DFT results

At the r²SCANh level, B3 beryllium telluride shows an isotropic shear modulus of 43.7 GPa, an isotropic Young's modulus of 106 GPa, an isotropic Poisson's ratio of 0.208, an elastic constant C11 of 103 GPa, an elastic constant C12 of 38.9 GPa and an elastic constant C13 of 38.9 GPa. Measurements on BeTe (F-43m) find a C11 of 89 GPa (film, Raman frequencies of folded acoustic phonons).
At the revPBE+D3 level, B1 hafnium carbide shows an isotropic shear modulus of 194 GPa, an isotropic Young's modulus of 460 GPa, an isotropic Poisson's ratio of 0.186, an elastic constant C11 of 543 GPa, an elastic constant C12 of 95.5 GPa and an elastic constant C13 of 95.5 GPa. In the lab, HfC (Fm-3m) shows a shear modulus of 193 GPa (polycrystal, 298 K, C/Hf 0.967, adjusted to zero porosity), a Young's modulus of 424.4 GPa (NaCl type, 298 K, sample density 11.94 g/cm3, not fully dense), a Poisson's ratio of 0.17 (rock salt), a C11 of 500 GPa (B1 NaCl, 298 K) and a C12 of 114 GPa (B1 NaCl, 298 K).
At the PBE level, goslarite (ZnSO4·7H2O) shows an isotropic shear modulus of 11.5 GPa, an isotropic Young's modulus of 29.9 GPa, an isotropic Poisson's ratio of 0.296, an elastic constant C11 of 38.4 GPa, an elastic constant C12 of 19.0 GPa and an elastic constant C13 of 17.6 GPa.
According to MS2, AlB2-type hafnium diboride in #191 has an isotropic shear modulus of 258 GPa, an isotropic Young's modulus of 587 GPa, an isotropic Poisson's ratio of 0.135, an elastic constant C11 of 642 GPa, an elastic constant C12 of 69.2 GPa and an elastic constant C13 of 135 GPa. Experiment gives it a shear modulus of 223 GPa (ceramic), a Young's modulus of 500 GPa (AlB2 type) and a Poisson's ratio of 0.12 (298 K).
According to OFR2, body-centered cubic tungsten has an isotropic shear modulus of 158 GPa, an isotropic Young's modulus of 407 GPa, an isotropic Poisson's ratio of 0.292, an elastic constant C11 of 552 GPa, an elastic constant C12 of 214 GPa and an elastic constant C13 of 214 GPa. As measured, W (Im-3m) has a shear modulus of 151.4 GPa (single crystal, maximum over crystal directions), a Young's modulus of 405 GPa (wire), a Poisson's ratio of 0.28 (bcc), a C11 of 502 GPa (single crystal, 298 K) and a C12 of 204.5 GPa (single crystal, 298 K).
According to PBE0, α-arsenic telluride in #12 has an isotropic shear modulus of 12.5 GPa, an isotropic Young's modulus of 29.4 GPa, an isotropic Poisson's ratio of 0.179, an elastic constant C11 of 16.8 GPa, an elastic constant C12 of 3.8 GPa and an elastic constant C13 of 2.0 GPa.
According to r²SCAN+rVV10, Mo2BC (molybdenum borocarbide) in #63 has an isotropic shear modulus of 199 GPa, an isotropic Young's modulus of 500 GPa, an isotropic Poisson's ratio of 0.254, an elastic constant C11 of 566 GPa, an elastic constant C12 of 215 GPa and an elastic constant C13 of 225 GPa. In the lab, it shows a Young's modulus of 460 GPa (orthorhombic).
At the vdW-DF-cx level, orthorhombic OsB2 in Pmmn shows an isotropic shear modulus of 165 GPa, an isotropic Young's modulus of 423 GPa, an isotropic Poisson's ratio of 0.280, an elastic constant C11 of 551 GPa, an elastic constant C12 of 183 GPa and an elastic constant C13 of 129 GPa. Experiment gives it a Young's modulus of 410 GPa (polycrystal, nanoindentation).
According to BLYP, TbB4 (terbium tetraboride) in #127 has an isotropic shear modulus of 135 GPa, an isotropic Young's modulus of 320 GPa, an isotropic Poisson's ratio of 0.187, an elastic constant C11 of 419 GPa, an elastic constant C12 of 73.3 GPa and an elastic constant C13 of 35.4 GPa.
At the vdW-DF2 level, 1T-tin disulfide shows an isotropic shear modulus of 16.4 GPa, an isotropic Young's modulus of 41.2 GPa, an isotropic Poisson's ratio of 0.259, an elastic constant C11 of 96.5 GPa, an elastic constant C12 of 27.3 GPa and an elastic constant C13 of 11.5 GPa.
At the HSE06+D3 level, wurtzite ZnO in P63mc shows an isotropic shear modulus of 44.3 GPa, an isotropic Young's modulus of 121 GPa, an isotropic Poisson's ratio of 0.368, an elastic constant C11 of 217 GPa, an elastic constant C12 of 131 GPa and an elastic constant C13 of 114 GPa. Experimentally, ZnO (P63mc) has a shear modulus of 45.6 GPa (ceramic, pore-free), a Young's modulus of 124 GPa (298 K), a Poisson's ratio of 0.35, a C11 of 209.7 GPa (single crystal, 300 K), a C12 of 121.1 GPa (single crystal, 300 K) and a C13 of 106.1 GPa (wurtzite, 298 K).
According to B3LYP, distorted-rutile niobium dioxide in #88 has an isotropic shear modulus of 98.9 GPa, an isotropic Young's modulus of 259 GPa, an isotropic Poisson's ratio of 0.309, an elastic constant C11 of 405 GPa, an elastic constant C12 of 104 GPa and an elastic constant C13 of 158 GPa. When it is measured, the shear modulus is 97.19 GPa (tetragonal, 296 K, Hill average from single-crystal constants, ultrasonic pulse), the Poisson's ratio is 0.318 (tetragonal, 298 K, Hill average from single-crystal constants, ultrasonic pulse), the C11 is 433 GPa (single crystal, 293 K), the C12 is 93 GPa (single crystal, 293 K) and the C13 is 171 GPa (single crystal, 293 K).
At the r²SCAN+D3 level, scheelite-type PbWO4 in I41/a (remark: D3 may have made this false) shows an isotropic shear modulus of 27.3 GPa, an isotropic Young's modulus of 73.4 GPa, an isotropic Poisson's ratio of 0.341, an elastic constant C11 of 118 GPa, an elastic constant C12 of 73.8 GPa and an elastic constant C13 of 54.4 GPa.
At the revPBE+D3 level, fcc silver shows an isotropic shear modulus of 39.5 GPa, an isotropic Young's modulus of 107 GPa, an isotropic Poisson's ratio of 0.349, an elastic constant C11 of 145 GPa, an elastic constant C12 of 104 GPa and an elastic constant C13 of 104 GPa. As measured, Ag (Fm-3m) has a shear modulus of 30.3 GPa (fcc), a Young's modulus of 79 GPa (polycrystal, 291 K, worked, static or longitudinal vibrations), a Poisson's ratio of 0.37 (fcc, annealed), a C11 of 124 GPa (single crystal, 300 K) and a C12 of 89.7 GPa (fcc, single crystal, 298 K).
According to r²SCAN+D4, TbVO4 in I41/amd has an isotropic shear modulus of 53.3 GPa, an isotropic Young's modulus of 142 GPa, an isotropic Poisson's ratio of 0.337, an elastic constant C11 of 267 GPa, an elastic constant C12 of 50.1 GPa and an elastic constant C13 of 90.2 GPa. When it is measured, the C11 is 240 GPa and the C12 is 55 GPa.
According to r²SCAN0, spinel zinc gallate in #227 has an isotropic shear modulus of 94.5 GPa, an isotropic Young's modulus of 247 GPa, an isotropic Poisson's ratio of 0.308, an elastic constant C11 of 294 GPa, an elastic constant C12 of 174 GPa and an elastic constant C13 of 174 GPa. As measured, it has a Young's modulus of 227 GPa (polycrystal).
According to vdW-DF2, B2 TiNi in Pm-3m has an isotropic shear modulus of 22.1 GPa, an isotropic Young's modulus of 63.0 GPa, an isotropic Poisson's ratio of 0.425, an elastic constant C11 of 154 GPa, an elastic constant C12 of 134 GPa and an elastic constant C13 of 134 GPa. Experimentally, it has a Young's modulus of 83 GPa (austenite, approximate), a Poisson's ratio of 0.33 (austenite), a C11 of 180 GPa (B2) and a C12 of 150 GPa (B2). Experimentally, TiNi (phase not stated) has a shear modulus of 27 GPa (parent (austenite) phase).
According to BEEF-vdW, NaNO2 in Imm2 has an isotropic shear modulus of 12.4 GPa, an isotropic Young's modulus of 32.4 GPa, an isotropic Poisson's ratio of 0.302, an elastic constant C11 of 34.2 GPa, an elastic constant C12 of 18.8 GPa and an elastic constant C13 of 13.3 GPa.
At the vdW-DF3-opt2 level, rutile titanium dioxide in #136 shows an isotropic shear modulus of 109 GPa, an isotropic Young's modulus of 282 GPa, an isotropic Poisson's ratio of 0.288, an elastic constant C11 of 270 GPa, an elastic constant C12 of 194 GPa and an elastic constant C13 of 156 GPa. When it is measured, the shear modulus is 111.5 GPa (rutile, polycrystal, 298 K), the Young's modulus is 283 GPa (rutile, ceramic), the Poisson's ratio is 0.28 (rutile), the C11 is 273 GPa (rutile, single crystal, 293 K), the C12 is 176 GPa (rutile, single crystal, 293 K) and the C13 is 147 GPa (single crystal, 300 K).
At the revPBE+D3 level, γ′-trinickel aluminide in #221 shows an isotropic shear modulus of 104 GPa, an isotropic Young's modulus of 268 GPa, an isotropic Poisson's ratio of 0.284, an elastic constant C11 of 279 GPa, an elastic constant C12 of 170 GPa and an elastic constant C13 of 170 GPa. Experiment gives Ni3Al (Pm-3m) a shear modulus of 77.8 GPa (L1_2), a Young's modulus of 203.1 GPa (cubic L12, ceramic, 300 K), a Poisson's ratio of 0.305 (polycrystal, 298 K), a C11 of 224.3 GPa (cubic, single crystal) and a C12 of 149 GPa.
At the BEEF-vdW level, GdPdBi in F-43m shows an isotropic shear modulus of 31.3 GPa, an isotropic Young's modulus of 81.2 GPa, an isotropic Poisson's ratio of 0.298, an elastic constant C11 of 107 GPa, an elastic constant C12 of 46.9 GPa and an elastic constant C13 of 46.9 GPa. In the lab, it shows a Young's modulus of 102 GPa (half-Heusler, polycrystal, PEM).
According to BEEF-vdW, dimorphite (tetraarsenic trisulfide) in #62 has an isotropic shear modulus of 1.80 GPa, an isotropic Young's modulus of 4.69 GPa, an isotropic Poisson's ratio of 0.303, an elastic constant C11 of 6.7 GPa, an elastic constant C12 of 3.3 GPa and an elastic constant C13 of 2.9 GPa.
According to r²SCANh, YAB (YAB) has an isotropic shear modulus of 93.4 GPa, an isotropic Young's modulus of 244 GPa, an isotropic Poisson's ratio of 0.306, an elastic constant C11 of 426 GPa, an elastic constant C12 of 218 GPa and an elastic constant C13 of 101 GPa. As measured, it has a C11 of 404.7 GPa (295 K, ultrasonic pulse-echo), a C12 of 211.4 GPa (295 K, ultrasonic pulse-echo) and a C13 of 97.5 GPa (295 K, ultrasonic pulse-echo).
According to revPBE, hcp holmium has an isotropic shear modulus of 27.9 GPa, an isotropic Young's modulus of 68.1 GPa, an isotropic Poisson's ratio of 0.223, an elastic constant C11 of 78.4 GPa, an elastic constant C12 of 23.4 GPa and an elastic constant C13 of 20.6 GPa. When Ho (P63/mmc) is measured, the shear modulus is 26.4 GPa (single crystal, Hill average of measured single-crystal constants), the Young's modulus is 67.1 GPa (hcp), the Poisson's ratio is 0.231 (hcp), the C11 is 76.5 GPa (295 K, measured values compiled by Hearmon), the C12 is 26 GPa (α, hcp, single crystal, 300 K, adiabatic) and the C13 is 21 GPa (295 K, measured values compiled by Hearmon).